[rev-vdW-DF2] TiCoGa5 (P4/mmm), -2% uniaxial strain along [001]: density of states N(E) averaged over approximately EF ± 0.2 eV = 0.436 states/eV per atom, strain energy = 2.796 meV per atom, σ (uniaxial, tension positive) = -2.717 GPa
[PBEsol] orthorhombic AgW3 (Cmmm, No. 65), 3 GPa: unit-cell edge length a = 3.177 angstrom, length of lattice vector b = 4.367 angstrom, lattice constant c = 9.070 angstrom, volumetric mass density = 17.40 g/cc, mean nearest-neighbour (NN) spacing = 2.700 angstrom, shortest W–neighbor distance in the first coordination shell = 2.700 angstrom
[r²SCAN] tetragonal BiCuO4Sm (I4mm, No. 107): density of states N(E) averaged over approximately EF ± 0.2 eV = 0.699 states/eV per atom, spin polarization around the Fermi energy = 86.60 %, largest atomic spin magnetic moment = 4.852 μ_B
[PBE] L11 CuPt, uniaxial strain ε = -1% along [0001]: average volume per atom = 14 Å^3/atom
[PBE] rhombohedral La2NP (R-3m, No. 166): average volume per atom = 23 Å^3/atom
[PBE+D3] AlP3N4 (P-6m2): calculated bandgap energy = 0.0 eV
[HSE06] trigonal ordered AlSe0.5S0.5 (P3m1, No. 156), (0001) in-plane biaxial strain of -0.8%: calculated lowest direct band-gap energy E_dir = 3.184 eV
[r²SCAN] In4Al2As5Sb (Cm): average volume per atom = 28 Å^3/atom
[r²SCAN] cubic BiHfLiO6Pb (F-43m, No. 216), 9 GPa: unit-cell edge length a = 8.109 angstrom, volumetric mass density = 8.690 g/cc, mean nearest-neighbour (NN) spacing = 2.176 angstrom, average distance from the Pb site to its 6 nearest neighbors = 2.060 angstrom
[optB88-vdW] hexagonal ordered Ge0.25Si0.75 (P-6m2, No. 187): lowest zone-centre optic mode frequency (negative when imaginary) = 67.23 1/cm
[PBE] Ruddlesden–Popper O7Ru2Sr3 (I4/mmm, No. 139), (100) in-plane biaxial strain of -2.25%: average volume per atom = 13 Å^3/atom; vs measured: unstrained O7Ru2Sr3 (I4/mmm): volume 12.96 Å³/atom (diffraction)
[WC] triclinic AgF6Si (P-1, No. 2) (remark: doubtful: the average over energy may be far from the value at the Fermi level itself, and can even change the other way): density of states N(E) averaged over approximately EF ± 0.2 eV = 0.756 states/eV per atom
[rev-vdW-DF2] hexagonal B2N3Sb (P6_3/mmc, No. 194): average volume per atom = 12 Å^3/atom
[MACE-MPA-0 (machine-learned potential)] rhombohedral AlBiO3 (R-3c, No. 167): average volume per atom = 11 Å^3/atom
[r²SCAN] Mg10TlGa (C2): average distance from the Ga site to its 12 nearest neighbors = 3.099 angstrom
[PBEsol] LiInO2 (I41/amd), +2.4% biaxial strain in the (001) plane: static εr = 26
[PBE] cubic Ba2O6SnTi (Fm-3m, No. 225): calculated bandgap energy = 2.7 eV
[PBEsol] CoCuAl2 (P4/mmm), at 6 GPa (remark: doubtful): largest atomic spin magnetic moment = 0.237 μ_B
[PBEsol] 24R-CSi: enthalpy of formation = -0.3 eV per atom; vs measured: CSi (phase not stated): formation enthalpy -15 kcal/mol (298 K)
[LDA] α-MnS, keeping the MnSe lattice: mean nearest-neighbour (NN) spacing = 2.559 angstrom, average distance from the S site to its 6 nearest neighbors = 2.559 angstrom
[r²SCAN] monoclinic ordered Ga1.5Al0.5NP (Cm, No. 8), uniaxial strain ε = -1.6% along [010]: calculated bandgap energy = 0.0 eV
[WC] monoclinic Cd3Mg3S4Se2 (Cm, No. 8): enthalpy of formation = -1.1 eV per atom
[PBEsol] cubic Cl6K3Sc (Fm-3m, No. 225): average volume per atom = 30 Å^3/atom
[TPSS] hexagonal GeNi2 (P6_3/mmc, No. 194), 3 GPa: density of states N(E) averaged over approximately EF ± 0.2 eV = 0.596 states/eV per atom